{"compound": "wurtzite ZnS", "system": "neutral Zn vacancy (VZn), 36-atom cell", "method": "PBEsol", "calculated largest eigenvalue gap in the neighborhood of the Fermi level [eV]": 2.188, "calculated energy gap between occupied and unoccupied states [eV]": 0.000, "measured": "undoped ZnS (2H, P63mc): band gap = 3.91 eV (2 K, gap at Gamma)"}
{"compound": "HfSiO4", "space_group": "F-43m", "method": "PBE0@PBE", "calculated largest eigenvalue gap in the neighborhood of the Fermi level [eV]": 7.175, "calculated energy gap between occupied and unoccupied states [eV]": 7.175, "measured": "HfSiO4 (amorphous): band gap = 6.0 eV"}
{"compound": "MgZn2O3", "space_group": "P63mc", "system": "neutral Zn vacancy (VZn) (site 1 of 2), 48-atom cell", "method": "B3LYP", "calculated largest eigenvalue gap in the neighborhood of the Fermi level [eV]": 2.199, "calculated energy gap between occupied and unoccupied states [eV]": 0.820, "total spin moment per cell [μ_B]": 2, "max. atomic spin moment ms [μ_B]": 0.486, "measured": "MgZn2O3 (alloy, P63mc): band gap = 3.99 eV (film, optical transmission)"}
{"compound": "ordered Ge0.25Si0.75O2", "space_group": "Cmmm", "system": "neutral Ge-on-Si antisite defect (GeSi) (site 1 of 2), 48-atom cell", "method": "vdW-DF-cx", "calculated largest eigenvalue gap in the neighborhood of the Fermi level [eV]": 3.320, "calculated energy gap between occupied and unoccupied states [eV]": 3.320}
{"compound": "Rb2CaSnCl6", "space_group": "R3", "method": "r²SCAN", "calculated largest eigenvalue gap in the neighborhood of the Fermi level [eV]": 4.022, "calculated energy gap between occupied and unoccupied states [eV]": 4.022}
{"compound": "Mg2SnGeO6", "space_group": "R3", "system": "neutral Ge interstitial, 40-atom cell", "method": "PBE", "calculated largest eigenvalue gap in the neighborhood of the Fermi level [eV]": 1.795, "calculated energy gap between occupied and unoccupied states [eV]": 1.795}
{"compound": "ordered Sn0.1Si0.4Ge0.5", "space_group": "Cm", "system": "As replacing Ge (AsGe) (site 5 of 5), 1 in 15", "method": "PBE", "calculated largest eigenvalue gap in the neighborhood of the Fermi level [eV]": 0.249, "calculated energy gap between occupied and unoccupied states [eV]": 0.000}
{"compound": "ordered Mg0.5Cd0.25Zn0.25O", "space_group": "P4/mmm", "system": "P replacing O (PO) (next to 2 Cd and 4 Mg), 1 in 16", "method": "r2SCAN+D3(BJ)-ATM", "calculated largest eigenvalue gap in the neighborhood of the Fermi level [eV]": 0.336, "calculated energy gap between occupied and unoccupied states [eV]": 0.000}
{"compound": "Pb6SeTe5", "space_group": "P2/m", "system": "S replacing Te (STe) (site 1 of 3), 1 in 10", "method": "PBEsol", "calculated largest eigenvalue gap in the neighborhood of the Fermi level [eV]": 0.380, "calculated energy gap between occupied and unoccupied states [eV]": 0.380}
{"compound": "Si", "system": "neutral vacancy (VSi), 54-atom cell", "method": "SCC-DFTB (tight binding)", "calculated largest eigenvalue gap in the neighborhood of the Fermi level [eV]": 1.071, "calculated energy gap between occupied and unoccupied states [eV]": 0.000, "measured": "undoped Si (diamond cubic, Fd-3m): band gap = 1.12 eV (300 K, absorptance spectroscopy with Tauc analysis)"}
{"compound": "Ga4ScAlN6", "space_group": "Cm", "method": "LDA", "calculated largest eigenvalue gap in the neighborhood of the Fermi level [eV]": 2.409, "calculated energy gap between occupied and unoccupied states [eV]": 2.409}
{"compound": "ilmenite-type CdSnO3", "system": "neutral Sn vacancy (VSn), 40-atom cell", "method": "LDA", "calculated largest eigenvalue gap in the neighborhood of the Fermi level [eV]": 0.906, "calculated energy gap between occupied and unoccupied states [eV]": 0.000, "measured": "undoped CdSnO3 (ilmenite, R-3): band gap = 3.07 eV"}
{"compound": "K2NaGaAs2", "space_group": "C2/c", "system": "Pb substituting for Ga, 1 in 4", "method": "HSEsol", "remark": "doubtful", "calculated largest eigenvalue gap in the neighborhood of the Fermi level [eV]": 0.395, "total spin moment per cell [μ_B]": 0.994}
{"compound": "InAlO3", "space_group": "R32", "system": "Sn replacing In (SnIn), 25% Sn", "method": "PBE0", "remark": "doubtful: the moment doesn't fit the electron count, so bands are partly filled on this k-mesh", "calculated largest eigenvalue gap in the neighborhood of the Fermi level [eV]": 2.817, "calculated energy gap between occupied and unoccupied states [eV]": 0.000, "total spin moment per cell [μ_B]": 0.778, "max. atomic spin moment ms [μ_B]": 0.295}
{"compound": "Ta2O5", "space_group": "C2/m", "method": "PBE", "calculated largest eigenvalue gap in the neighborhood of the Fermi level [eV]": 3.220, "calculated energy gap between occupied and unoccupied states [eV]": 3.220, "measured": "Ta2O5 (phase not stated): band gap = 4.2 eV (300 K)"}
{"compound": "SnGe2O6", "space_group": "C2", "method": "HSE06@PBE", "calculated largest eigenvalue gap in the neighborhood of the Fermi level [eV]": 4.527, "calculated energy gap between occupied and unoccupied states [eV]": 4.527}
{"compound": "ordered In0.5Ga0.5P", "space_group": "Pmn21", "system": "Hg replacing Ga (HgGa), 1 in 8", "method": "r²SCAN", "calculated largest eigenvalue gap in the neighborhood of the Fermi level [eV]": 1.295, "calculated energy gap between occupied and unoccupied states [eV]": 0.000, "measured": "undoped In0.5Ga0.5P (phase not stated): band gap = 1.8 eV"}
{"compound": "gamma-InSe", "system": "Ga replacing In (GaIn) (site 1 of 2), 1 in 14", "method": "PBE+D3", "calculated largest eigenvalue gap in the neighborhood of the Fermi level [eV]": 0.431, "calculated energy gap between occupied and unoccupied states [eV]": 0.431, "measured": "undoped InSe (rhombohedral, R3m): band gap = 1.32 eV (indirect)"}
{"compound": "half-Heusler TiPtGe", "method": "HSEsol", "calculated largest eigenvalue gap in the neighborhood of the Fermi level [eV]": 1.647, "calculated energy gap between occupied and unoccupied states [eV]": 1.647}
{"compound": "SbNiO3", "space_group": "R3", "system": "Cl substituting for O (site 2 of 2), 1 in 24", "method": "PBE", "calculated largest eigenvalue gap in the neighborhood of the Fermi level [eV]": 0.380, "calculated energy gap between occupied and unoccupied states [eV]": 0.380}
{"compound": "ordered Hf0.4Zr0.6O2", "space_group": "I4/mmm", "method": "PBE", "calculated largest eigenvalue gap in the neighborhood of the Fermi level [eV]": 3.370, "calculated energy gap between occupied and unoccupied states [eV]": 3.370}
{"compound": "3C-GeC", "system": "P replacing C (PC), 12.5% P", "method": "r²SCAN", "calculated largest eigenvalue gap in the neighborhood of the Fermi level [eV]": 0.459, "calculated energy gap between occupied and unoccupied states [eV]": 0.000}
{"compound": "ordered LiInSe0.5S1.5", "space_group": "C2", "method": "HSE06@PBE", "calculated largest eigenvalue gap in the neighborhood of the Fermi level [eV]": 2.973, "calculated energy gap between occupied and unoccupied states [eV]": 2.973}
{"compound": "MoSSe", "space_group": "P-6m2", "system": "neutral interstitial Se (Se_i), 36-atom cell", "method": "GFN1-xTB (tight binding)", "calculated largest eigenvalue gap in the neighborhood of the Fermi level [eV]": 0.520, "calculated energy gap between occupied and unoccupied states [eV]": 0.520, "measured": "MoSSe (P3m1): optical gap = 1.68 eV (film, 1 layer, photoluminescence)"}